Simulation summary

MoVTe2Se2 (P3m1, trigonal) by DFT-PBEsol -> net spin moment 0.13 Bohr magnetons per atom
FeB (iron boride) (Pnma, orthorhombic), ferromagnetic order by PW91 -> net spin moment 0.56 Bohr magnetons per atom [experiment: FeB (beta-FeB type, Pnma): saturation moment per atom 0.55 μB (4 K, magnetometry)]
MnCr2O4 (manganese chromium oxide) (I41md, tetragonal), biaxial ε_∥ = +3%, (100) plane by DFT-PBE -> net spin moment 0.00 Bohr magnetons per atom [experiment: unstrained MnCr2O4 (spinel, Fd-3m): saturation moment per atom 0.171 μB (4 K)]
NiIrCl6 (nickel iridium chloride) (C2, monoclinic), -3% [100] uniaxial strain by DFT (LDA) -> net spin moment 0.13 Bohr magnetons per atom
Fe5Ni3 (C2), -4.5% uniaxial strain along [010] by DFT-PBEsol -> net spin moment 1.77 Bohr magnetons per atom [experiment: unstrained Fe0.625Ni0.375 (alloy): saturation moment per atom 1.914 μB (2 K, mean moment, mainly fcc)]
Mn4GaAlB4 (C2/m), +1.5% biaxial strain in the (010) plane by DFT (r2SCAN) -> net spin moment 0.93 Bohr magnetons per atom
MnPS3 (C2/m, monoclinic), biaxial ε_∥ = -1.6%, (001) plane by DFT (LDA) -> net spin moment 0.00 Bohr magnetons per atom
VSSe, atomically thin sheet, ε_biax = +1% in plane by rSCAN -> net spin moment 0.34 Bohr magnetons per atom
Ba3Mn2MoO9 (barium manganese molybdenum oxide) (P63/mmc, hexagonal) by PBE+U -> net spin moment 0.53 Bohr magnetons per atom
K2OsBr6 (potassium osmium bromide) (Fm-3m, cubic), +2% [001] uniaxial strain by DFT-PBEsol -> net spin moment 0.22 Bohr magnetons per atom
Sr2HfRuO6 (P4/mmm), +1.5% biaxial strain in the (110) plane by DFT-PBE -> net spin moment 0.20 Bohr magnetons per atom
Rb4Fe3O6 (rubidium iron oxide) (C2/m, monoclinic) by DFT (r2SCAN) -> net spin moment 0.00 Bohr magnetons per atom
intermetallic RuRhCo2 (P3m1, trigonal), ε_biax = +1.5% in the (0001) plane, all other strains zero by rSCAN -> net spin moment 0.92 Bohr magnetons per atom
NiSnOF5 (C2/m, monoclinic) by PBE+U -> net spin moment 0.38 Bohr magnetons per atom
VO2(B) by DFT-PBEsol -> net spin moment 0.33 Bohr magnetons per atom
intermetallic Fe4Co3Pt (Cmmm, orthorhombic) by DFT-PBEsol -> net spin moment 2.14 Bohr magnetons per atom
MoMnP2 (P-3m1) by DFT-PBE -> net spin moment 0.40 Bohr magnetons per atom
FeNi3B4 (Pm), +3.6% shear strain between [010] and [001] by DFT-PBEsol -> net spin moment 0.06 Bohr magnetons per atom
Cu2CoSnS4 (Fmm2) by DFT-PBE -> net spin moment 0.00 Bohr magnetons per atom
Mn2P2O7 (C2/m, monoclinic), initial space group C2/m by DFT-PBEsol -> net spin moment 0.91 Bohr magnetons per atom
rock-salt CoO (Fm-3m) by DFT (r2SCAN) (remark: not the ground state) -> net spin moment 1.50 Bohr magnetons per atom
Ti3VS8 (titanium vanadium sulfide) (P2/m, monoclinic), same cell size and shape as Hf3VS8 by DFT (LDA) -> net spin moment 0.09 Bohr magnetons per atom
intermetallic Co2PtPd (Pmmm, orthorhombic), alternating spin-up and spin-down (010) planes by DFT-PBE -> net spin moment 0.00 Bohr magnetons per atom
VNbO4 (vanadium niobium oxide) (Pmmm, orthorhombic), ε_biax = +1.5% in the (001) plane, all other strains zero by DFT-PBE -> net spin moment 0.29 Bohr magnetons per atom
HfVS4 (hafnium vanadium sulfide) (R-3m, rhombohedral) by DFT-PBEsol -> net spin moment 0.29 Bohr magnetons per atom
Mn3Co3Ni2N2 (manganese cobalt nickel nitride) (Pmmm, orthorhombic) by optB88-vdW -> net spin moment 1.10 Bohr magnetons per atom
AlVAs2I2 (Cm), -4.5% uniaxial strain along [010], other dimensions held by DFT (LDA) -> net spin moment 0.00 Bohr magnetons per atom
Mn3SnN (R-3m), +2.4% biaxial strain in the (0001) plane, other dimensions held by DFT (r2SCAN) -> net spin moment 0.00 Bohr magnetons per atom [experiment: unstrained Mn3SnN (perovskite, Pm-3m): saturation moment per atom 0.396 μB (ferromagnetic, per Mn atom)]
LaBiFe2O6 (lanthanum bismuth iron oxide) (R3, rhombohedral), alternating spin-up and spin-down (0001) planes by DFT (r2SCAN) -> net spin moment 0.00 Bohr magnetons per atom
Mn5Co4Pd (P4/mmm) by DFT-PBEsol -> net spin moment 2.09 Bohr magnetons per atom
BaTi3O6 (barium titanium oxide) (P4/mmm, tetragonal) by DFT-PBEsol -> net spin moment 0.17 Bohr magnetons per atom
Cs2Co2Zn4O7 (cesium cobalt zinc oxide) (P42/mnm, tetragonal) by DFT (r2SCAN) -> net spin moment 0.00 Bohr magnetons per atom